## Co5B2P (I4/mcm)
r2SCAN meta-GGA results
average QTAIM atomic volume of Co: 9.3 Å3
average QTAIM atomic volume of B: 7.1 Å3
average QTAIM atomic volume of P: 12.6 Å3

## MgCdS2 (Cm)
r2SCAN meta-GGA results
b-axis hole mass mh,b: 0.49 mₑ
valence-band hole effective mass at an angle of 22° to the reciprocal axis c*: 1.7 mₑ
hole effective mass mh* at 22° from [100]: 4.7 mₑ

## tetragonal Pt1 Rh4 Ru4 (I4/mmm, no. 139)
r2SCAN meta-GGA results
N(EF) including spin-orbit coupling: 0.93 per eV per atom
atomisation energy per atom including spin-orbit effects: 5.63 eV per atom

## rhombohedral Ca1 Ir3 Si7 (R-3c, no. 167)
r2SCAN meta-GGA results
avg. Im ε_inter for λ from 800 to 2500 nm: 13

## tetragonal Mg1 Rb2 Sb2 Yb1 (P-4m2, no. 115)
r2SCAN meta-GGA results
r²SCAN energy gap without spin-orbit interaction: 0.32 eV

## Fe3Co4Ge (P4/mmm)
r2SCAN meta-GGA results
modulus of the germanium nuclear quadrupole coupling e²Qq/h: 3.65 MHz
maximum germanium nuclear quadrupole resonance (NQR) frequency: 0.608 MHz

## tetragonal Ag2 As2 Ge1 Si1 Zr2 (P-4m2, no. 115)
r2SCAN meta-GGA results
DOS at the Fermi level: 0.18 per eV per atom

## Ba4AlP4 (P42/nmc)
r2SCAN+rVV10 results
modulus of the aluminum nuclear quadrupole coupling e²Qq/h: 1.32 MHz
maximum aluminum nuclear quadrupole resonance (NQR) frequency: 0.397 MHz
main component Vzz of the EFG tensor at P: -1.82 ×10²¹ V/m²
quadrupole asymmetry parameter for phosphorus: 0.97

## orthorhombic Mg2 N3 Pu1 (Pnma, no. 62)
r2SCAN shifted to the HSE06 gap results
n∞: 2.68
high-frequency dielectric constant ε∞: 7.17
n at 589 nm: 2.94
Δn (long-wavelength limit): 0.078
refractive-index anisotropy at 589 nm: 0.117
direct absorption edge (α = 1 μm⁻¹): 2.53 eV

## hexagonal CsMgBr3 (cesium magnesium tribromide) (P6_3/mmc, no. 194)
r2SCAN+rVV10 results
pressure derivative of the band gap: 143 meV/GPa
theoretical dE_g/d ln V: -2.61 eV
theoretical hydrostatic deformation potential of the lowest direct gap (dE/d ln V): -2.61 eV
bulk modulus: 18.2 GPa

## tetragonal Cu1 H1 P1 Y1 (P4/nmm, no. 129)
r2SCAN meta-GGA results
nearest-neighbour bond length d(Y–H): 2.32 Å
nearest-neighbour bond length d(Cu–P): 2.39 Å

## trigonal H3BO3 (orthoboric acid) (P3_2, no. 145)
r2SCAN+rVV10 shifted to the HSE06 gap results
ordinary refractive index at 589 nm: 1.51
n (E ∥ c, λ = 589 nm): 1.39
experiment: H3BO3 (sassolite, triclinic, P-1): refractive index 1.459 (single crystal, at 589 nm, greatest principal value); H3BO3 (P-1): refractive index 1.459 (at 589 nm, greatest principal value)

## In2GeIBrCl2 (I4mm)
r2SCAN+rVV10 results
nearest-neighbour bond length d(Ge–Cl): 2.57 Å
nearest-neighbour bond length d(Ge–Br): 2.77 Å
nearest-neighbour bond length d(Ge–I): 3.02 Å
nearest-neighbour bond length d(In–Br): 3.09 Å
nearest-neighbour bond length d(In–Cl): 3.31 Å

## tetragonal Ba1 Nb5 O15 Sr4 (P4/mmm, no. 123)
r2SCAN meta-GGA results
bulk modulus K: 189 GPa

## monoclinic Al3 Mg2 Pd2 (C2/m, no. 12)
r2SCAN meta-GGA results
atomic volume: 17 A^3/atom

## Mn2Pd3Cu2 (C2/m)
r2SCAN meta-GGA results
main component Vzz of the EFG tensor at Mn: -1.42 ×10²¹ V/m²
quadrupole asymmetry parameter for manganese: 0.89
modulus of the manganese nuclear quadrupole coupling e²Qq/h: 11.4 MHz
maximum manganese nuclear quadrupole resonance (NQR) frequency: 3.06 MHz
main component Vzz of the EFG tensor at Cu: -0.79 ×10²¹ V/m²
quadrupole asymmetry parameter for copper: 0.94